DFT results

crystal & space group & system & functional & remark & result & experimental value \\
\hline
C$_{2}$Ge$_{3}$Hg & P3m1 & - & PBEsol & - & energy of formation 0.94 eV/atom & - \\
Sr2NbIrO6 & Fm-3m & - & HSE06 & doubtful & hole mass (harmonic mean over directions) 1.492 m_e & - \\
CdHgS$_{2}$ & R3m & under biaxial strain of +1.5% in the (10$\bar{1}$0) plane & rev-vdW-DF2 & - & volume 26.3 Å³/atom & - \\
CuPt$_{4}$U & F$\bar{4}$3m & - & HSE06 & doubtful: the cells may be in different spin or electronic states, so their differences needn't come from the stated change & density of states within about 0.2 eV of the Fermi level 0.529 states/eV per atom & - \\
ruthenium monosilicide & P4/nmm & - & TM & - & density of states within about 0.2 eV of the Fermi level 0.488 states/eV per atom; mean Fermi velocity 3.848 10⁵ m/s & - \\
BrCl$_{3}$Ni$_{2}$ & P1 & 36% unlike-species pairs, P1 ordering & HSE06 & - & computed band gap 2.41 eV & - \\
C$_{4}$H$_{8}$N$_{2}$O$_{2}$Se & P$\bar{1}$ & under biaxial strain of +1% in the (010) plane, other dimensions fixed & rVV10 & doubtful & mean electron mass 3.45 m_e & - \\
As$_{8}$Ga$_{3}$In$_{5}$ & Pmm2 & 38% unlike-species pairs, Pmm2 ordering & SevenNet-l3i5 (machine-learned potential) & - & lowest optical phonon at the zone centre (negative if imaginary) 44.68 cm⁻¹ & - \\
ZrTiMoO6 & Cm & - & r2SCAN & - & mean distance from the Ti site to its 7 nearest neighbours 2.083 Å & - \\
cadmium metatantalate & C2/m & - & vdW-DF-C09 & - & hole mass (harmonic mean over directions) 1.125 m_e & - \\
C$_{6}$H$_{4}$ClN$_{3}$ & Fdd2 & - & r2SCAN+D3(BJ) & - & volume 11.3 Å³/atom & volume 11.94 Å³/atom (293 K, diffraction) \\
C$_{6}$H$_{4}$BrNO$_{3}$ & P2$_{1}$/c & under 3 GPa & rVV10 & doubtful & hole mass (harmonic mean over directions) 0.992 m_e & - \\